Computed values

[r2SCAN+D3(BJ)] ordered In0.625Ga0.375Se0.875S0.125 [P3m1]: cell volume per atom = 27 Å³ per atom
[DFT-r2SCAN] Cd3 Hg2 S6 Zn1 [P3m1]: C33 = 105.1 GPa, C44 = 14.80 GPa, isotropic Poisson ratio (VRH) = 0.372, speed of sound (longitudinal, polycrystalline) = 3.880 km/s, transverse sound velocity v_t of the polycrystalline aggregate = 1.750 km/s, θ_D from elastic constants = 201.8 K
[r2SCAN+D3(BJ)] C1 O2 [P42/mnm], at a pressure of 2 GPa: cell volume per atom = 12 Å³ per atom; vs experimental value: C1 O2 (Pa-3) at ambient pressure: volume 14.82 Å³/atom (150 K, diffraction)
[DFT-HSE06] Ge1 P1 Ru2 Y1 [I4mm]: calculated bandgap = 0.0 eV
[PET-MAD-S 1.6+D3(BJ) (machine-learned potential)] Hg1 Mg1 S3 Zn1 [P3m1]: lowest ω_opt(Γ) (< 0 if imaginary) = 18.83 1/cm
[EAM (force field)] Ag3 Co2 Ni1 [P3m1]: lowest ω_opt(Γ) (< 0 if imaginary) = 46.30 1/cm
[BLYP] PtCoGeSi [Pm], on the lattice of PtPdGeSi: density of states within about 0.2 eV of the Fermi energy = 0.548 states/eV per atom
[DFT-HSE06] ordered Ba0.5Sr0.5Ca2PAs [I4mm]: enthalpy of formation = -1.1 eV per atom
[DFT-HSE06] Al1 Ga4 N1 P4 [R3m], -1.5% biaxial strain parallel to (0001): calculated bandgap = 0.8 eV
[DFT-r2SCAN] Sc2Pt9Ga [P4/mmm]: theoretical density = 17.14 g/cm3, mean NN distance = 2.780 angstrom, cell length a = 3.958 angstrom, c = 11.85 angstrom, Pt-site bond length averaged over the 12 nearest neighbours = 2.797 angstrom
[r2SCAN+rVV10] Al1 B1 Mn1 [C2/m], +1.2% biaxial strain parallel to (001) (remark: doubtful: the gap is so narrow that the bands may be crossed or inverted): calculated bandgap = 0.1 eV
[PET-OMAD-S (machine-learned potential)] Al4 Cd1 Sb4 Te1 [R3m]: lowest ω_opt(Γ) (< 0 if imaginary) = 30.38 1/cm